Computed values

* cubic Zr2SrBaO6 (space group Fm-3m): rigid-ion Morse (force field) volume per atom 15 A^3/atom
* monoclinic ordered Hf0.5Ti0.5S2 (space group Pc): PBE volume per atom 19 A^3/atom
* orthorhombic ZrHfCo4Si2Ge2 (space group Amm2): PBEsol volume per atom 14 A^3/atom
* rock salt niobium monocarbide (space group Fm-3m): PBEsol volume per atom 11 A^3/atom [experimental value: volume 11.16 Å³/atom (diffraction)]
* trigonal stannic oxide (space group P3_221): PBE volume per atom 18 A^3/atom [experimental value: SnO2 (P42/mnm): volume 11.92 Å³/atom (diffraction)]
* tetragonal AlBSb2 (space group P-4m2): MACE-MPA-0 (machine-learned potential) volume per atom 24 A^3/atom
* monoclinic ordered Zr0.5Ti0.5O2 (space group P2/c): r2SCAN volume per atom 13 A^3/atom
* orthorhombic WTiAsP (space group Imm2): PBEsol volume per atom 15 A^3/atom
* hexagonal GaCoHf (space group P-62m): PBEsol volume per atom 15 A^3/atom
* cubic ordered Al0.25In0.75N (space group P-43m): PET-OMat-S (machine-learned potential) volume per atom 15 A^3/atom
* trigonal NiCo2Si6 (space group P-3m1): PET-OMat-S (machine-learned potential) volume per atom 13 A^3/atom
* orthorhombic Cs2Te3 (space group Cmc2_1): PBE volume per atom 47 A^3/atom